Compound; Symmetry; System; Method; Remark; Result; expt.
Co2Ga2Se5; P-3m1, #164; pressure: 1.5 GPa; DFT-LDA; doubtful; N(E) within ~0.2 eV of E_F 0.530 states/eV per atom; -
BaNiO2; P3121, #152; ferromagnetic alignment; GGA-PBEsol; -; volume per atom 16 Å³/atom; BaNiO2 (Cmcm): volume 15.58 Å³/atom (diffraction)